Computed values

LuCsPoTe (space group I212121, No. 24) was studied in HSEsol, where its calculated E_gap equals 2.7 eV.
the lithium copper germanide Li2CuGe (space group F-43m, No. 216) was studied in PBE, where its calculated E_gap equals 0.0 eV.
Within DD-r2SCANH, NaSCN (space group Pnma) is found to have a calculated E_gap of 7.2 eV.
Experiment gives VSr2O4 (I4/mmm) a band gap of 0.2 eV (film, optical conductivity). Within HSE06, α-VSr2O4 is found to have a calculated E_gap of 2.4 eV.
Within r2SCAN+U, the silver copper manganese oxide Ag3Cu3Mn2O10 (space group P-1, No. 2) is found to have a calculated E_gap of 0.0 eV.
the lithium aluminum oxide LiAlO2 (space group R3m, No. 160) was studied in PBE, where its calculated E_gap equals 6.1 eV.
the lithium scandium platinum silicide Li3Sc4Pt4Si4 (space group P-43m, No. 215) was studied in r2SCAN, where its calculated E_gap equals 0.0 eV.
Tl4SnSe2S2 (space group Cc) was studied in HSE06, where its calculated E_gap equals 1.8 eV.
the thallium aluminum telluride Tl2Al4Te9 (space group P-1, No. 2) was studied in HSE06, where its calculated E_gap equals 1.6 eV.
In experiments on AgAlTe2 (chalcopyrite, I-42d), the band gap is 2.27 eV (300 K). Within HSE06, the silver aluminum telluride AgAlTe2 (space group P-4m2, No. 115) is found to have a calculated E_gap of 1.4 eV.
Within r2SCAN, Li7NiN2 (space group R-3m) is found to have a calculated E_gap of 0.0 eV.
Within r2SCAN, Be6B2O9 (space group P1, No. 1) is found to have a calculated E_gap of 8.0 eV.